Computed values

PET-OMAD-S+D3(BJ) (machine-learned potential) run on Cd1 I4 Pb1 (space group P3m1), +1.2% equibiaxial strain in (0001) finished: volume = 35.1 A^3/atom
DFT-PBE run on B1 Hf1 Ir6 Zr1 (space group P4mm) finished: volume = 14.9 A^3/atom
PET-MAD-S 1.6 (machine-learned potential) run on TaNbRu2 (space group I4/mmm) (remark: doubtful: it relaxed to a cell whose proportions differ from the given one's by over 8%) finished: volume = 15.8 A^3/atom
GFN1-xTB (tight binding) run on Al1 As6 Ga6 In1 P2 (space group Cm) finished: volume = 23.4 A^3/atom
DFT-PBEsol run on SrAgBi (space group P63/mmc) finished: volume = 29.3 A^3/atom [measured: volume 29.10 Å³/atom (diffraction)]
SevenNet-0+D3(BJ) (machine-learned potential) run on GaAlO3 (space group Cm) finished: volume = 10.1 A^3/atom
DFT-PBEsol run on ordered Sn0.25Ge0.625Si0.125 (space group R3m), -1% equibiaxial strain in (0001) finished: volume = 24.8 A^3/atom
rVV10 run on FeC2N2S2 (space group P-1), -0.8% biaxial strain in the (001) plane finished: volume = 15.5 A^3/atom [measured: unstrained FeC2N2S2 (C2/m): volume 16.92 Å³/atom (10 K, diffraction)]